compound, symmetry, system, method, remark, result, experiment
Ga2Se2Te, -, sheet, CHGNet 0.3.0 (machine-learned potential), without LO-TO splitting, maximum zone-center phonon frequency (no LO-TO splitting) 239 cm^-1, -
trigonal In2AlSb3, "P-3m1, trigonal", -, PBEsol, -, DOS near EF (about ±0.2 eV) 0.577 states/eV per atom; VRH shear modulus G 12.38 GPa; Hill Young's modulus EH 34.73 GPa; stiffness matrix element C11 76.90 GPa; stiffness matrix element C12 47.08 GPa; stiffness matrix element C13 54.50 GPa, -
cubic Cs3LaBr6, "Fm-3m, cubic", -, MS2, doubtful, directionally averaged hole effective mass (harmonic mean) 2.875 m_0, -
orthorhombic In3PAs2, "Imm2, orthorhombic", -, PET-OMAD-S (machine-learned potential), -, θD^el 249.4 K, -
orthorhombic La3Ti2N3O4, "Immm, orthorhombic", -, PBE, -, calculated energy band gap 1.00 eV, -
orthorhombic AgGaSeTe, "Fmmm, orthorhombic", in the unit cell of InGaSeTe, PBEsol, -, average distance from each atom to its closest neighbor 2.715 angstrom; average nearest-neighbor distance at the 10-coordinate Ag site 3.376 angstrom, -
orthorhombic Pd5NiGe3, "Amm2, orthorhombic", -0.8% isotropic strain within the (001) plane, PBEsol, -, cell volume per atom 14.2 Å3/atom, -
orthorhombic Mn3Co4Ni, "Amm2, orthorhombic", -, rSCAN, -, DOS near EF (about ±0.2 eV) 1.587 states/eV per atom, -
tetragonal BiSb, "P4/mmm, tetragonal", relaxed from Pm, PBEsol+D3(BJ), -, DOS near EF (about ±0.2 eV) 0.575 states/eV per atom, -
trigonal HfMoN2, "P3m1, trigonal", -, PBEsol, -, cell volume per atom 10.7 Å3/atom, -
trigonal SnReS2Se2, "P3m1, trigonal", +0.5% isotropic strain within the (0001) plane, PBE+D3(BJ), -, strain perpendicular to the (0001) plane -0.286 %, -
W3MoSi8, P2/m, +3% biaxial strain in the (010) plane, PBEsol, -, cell volume per atom 14.1 Å3/atom, -
monoclinic VTi3Si2Ge2, "Pm, monoclinic", "(010) biaxial strain, ε∥ = +2.4%, ε⊥ = 0", vdW-DF-cx, -, calculated energy band gap 0.00 eV, -
cubic InB3N4, "P-43m, cubic", -, GW (G0W0 from PBE), -, calculated minimum direct band gap 4.558 eV, -
cubic Cu2CoSn, "Fm-3m, cubic", -, rSCAN, not the ground state; doubtful: it includes the strain energy of another functional's geometry, formation enthalpy 0.27 eV atom⁻¹, -
BiNiO3, R3c, no spin, LDA, -, calculated energy band gap 0.00 eV, "BiNiO3 (triclinic distorted perovskite, P-1): band gap = 1.1 eV (powder, soft X-ray emission and absorption)"
Rb2NiSn2O6, C2221, -, r²SCAN, -, highest spin moment of any atom 1.640 μ_B, -
orthorhombic Tl3VF8, "Cmcm, orthorhombic", -, PBE+U, -, net spin moment 0.00 μ_B/atom, -
HfPtS2Te2, -, "sheet, ε = +1.5% along the shortest lattice translation, zero transverse strain", PBE, doubtful, DOS near EF (about ±0.2 eV) 0.294 states/eV per atom, -
tetragonal AgCuIn4, "I422, tetragonal", "(110) biaxial strain, ε∥ = -3%, ε⊥ = 0", SevenNet-l3i5 (machine-learned potential), -, E_strain 14.90 meV atom⁻¹; direction-averaged in-plane stress σip (positive for tension) -3.990 GPa, -
monoclinic Ge3Sc2Se3Te3, "C2/m, monoclinic", -, SevenNet-0 (machine-learned potential), -, cell volume per atom 26.7 Å3/atom, -
CsCl-type LaHg, Pm-3m, +1.5% biaxial strain in the (001) plane, r2SCAN+D4, -, DOS near EF (about ±0.2 eV) 1.390 states/eV per atom; average Fermi velocity 3.162 10⁵ m/s; E_strain 1.688 meV atom⁻¹; direction-averaged in-plane stress σip (positive for tension) 0.670 GPa, -
orthorhombic TaNbRu5Co, "Immm, orthorhombic", +3% uniaxial deformation along [100], r²SCAN, -, DOS near EF (about ±0.2 eV) 1.105 states/eV per atom; E_strain 12.69 meV atom⁻¹; longitudinal stress in uniaxial tension (+) or compression (−) 9.167 GPa, -
cubic Y2ZnSe4, "Fd-3m, cubic", -, PBE, without LO-TO splitting, maximum zone-center phonon frequency (no LO-TO splitting) 229 cm^-1, -
ZnSe, P4/nmm, -1.5% biaxial strain in the (001) plane, revPBE+D3(BJ), -, cell volume per atom 20.3 Å3/atom, unstrained ZnSe (F-43m): volume = 22.76 Å³/atom (diffraction)
orthorhombic WGe2SiO8, "Cmm2, orthorhombic", -, PET-OMat-S (machine-learned potential), without LO-TO splitting, maximum zone-center phonon frequency (no LO-TO splitting) 849 cm^-1, -
orthorhombic VWN2, "Amm2, orthorhombic", -1.5% uniaxial deformation along [001], PET-MAD-S 1.6 (machine-learned potential), -, cell volume per atom 9.3 Å3/atom, -
rhombohedral Pd3Cu3Sn2, "R-3m, rhombohedral", in the unit cell of Ni3Cu3Sn2, optB88-vdW, -, DOS near EF (about ±0.2 eV) 0.312 states/eV per atom, -
BiSe2, P63/mmc, -, SCAN, doubtful: it includes the strain energy of another functional's geometry, formation enthalpy 0.06 eV atom⁻¹, -
cubic AuCd3, "Pm-3m, cubic", -, PBEsol, -, stiffness matrix element C44 10.91 GPa; Poisson's ratio (Voigt–Reuss–Hill average) 0.431; polycrystalline longitudinal sound velocity 3.031 km/s; shear sound speed (polycrystalline) 1.057 km/s; θD^el 133.7 K, -
monoclinic Pt3IrGe2Si2, "Pm, monoclinic", "(010) biaxial strain, ε∥ = +3%, ε⊥ = 0", PBEsol, -, DOS near EF (about ±0.2 eV) 0.271 states/eV per atom; E_strain 32.50 meV atom⁻¹; direction-averaged in-plane stress σip (positive for tension) 10.61 GPa, -
413 MAX phase Ti4AlN3, -, -1% isotropic strain within the (0001) plane, PBEsol, -, E_strain 3.110 meV atom⁻¹; direction-averaged in-plane stress σip (positive for tension) -4.727 GPa, -